Calculated properties

Within PBE+D3, 2H-CdI$_{2}$ is found to have a V/N of 36.1 Å³ per atom. In the lab, CdI2 (P3m1) shows a volume of 35.47 Å³/atom (diffraction).